First-principles data

We ran HSE06 on enargite-type Cu3PSe4 (biaxial ε∥ = -2%, (001) plane) and found that its theoretical minimum direct energy gap is 1.250 eV. In the lab, unstrained Cu3PSe4 (Pmn21) shows a band gap of 1.35 eV (optical band gap).